First-principles data

Calculations on monoclinic HfPtTe4 (space group P2/m) (at a pressure of 4 GPa) with r2SCAN+D3(BJ) yield a density of states within about 0.2 eV of the Fermi level of 0.321 states/eV per atom.
Calculations on orthorhombic HfSnO4 (space group Cmmm) (biaxially strained by +3% in the (001) plane) with LDA (remark: without LO-TO splitting) yield a top optical phonon of 723 cm-1.
With LDA, we obtain for NiAs-type IrSn a density of states within about 0.2 eV of the Fermi level of 0.423 states/eV per atom and a mean Fermi velocity of 7.054 10⁵ m/s.
With PBEsol, we obtain for NbN (space group P63mc) a lowest optical phonon at the zone centre (negative if imaginary) of 96.82 cm⁻¹.
With PET-OMat-S (machine-learned potential), we obtain for tetragonal LiZnPO4 (space group I-4) (uniaxially strained by +2% along [001], zero transverse strain) an energy relative to the unstrained cell of 1.329 meV/atom and a uniaxial stress, positive in tension of 1.739 GPa.
With r2SCAN+D3(BJ), we obtain for GaAlB2N4 (space group Cm) (-2% biaxial strain in the (100) plane) a volume of 8.0 Å³/atom.
Experimentally, Si0.75Ge0.25 (diamond-type random alloy, Fd-3m) has a highest zone-centre phonon of 502 cm⁻¹ (film, 300 K, Raman scattering). With PBEsol, we obtain for rhombohedral GeSi3 (space group R3m) (+3% (0001) biaxial strain, out-of-plane dimension fixed) (remark: without LO-TO splitting) a top optical phonon of 463 cm-1.
With LDA, we obtain for SnGe (space group P63mc) a bulk modulus of 57 GPa.